DFT results

Y3ThBi4 [Cmmm, orthorhombic] / r²SCAN+rVV10 / volume 31.8 Å³/atom
Sr4RhO6 [R-3c] / r²SCAN / volume 14.7 Å³/atom
LaAuSb2 [P4/nmm] / r²SCAN / volume 26.5 Å³/atom; vs expt.: volume 25.66 Å³/atom (diffraction)
Y2Ir3Al [R-3m, rhombohedral] / r²SCAN / volume 17.8 Å³/atom
Ag2In2Te3Se [C2, monoclinic] / r²SCAN / volume 32.5 Å³/atom
Nd3As2Se [Immm] / r²SCAN / volume 27.2 Å³/atom
Sr2Ru3O10 [C2, monoclinic] / r²SCAN / volume 13.3 Å³/atom
CaZnO2 [Pmc21, orthorhombic] / HSE06 / volume 14.4 Å³/atom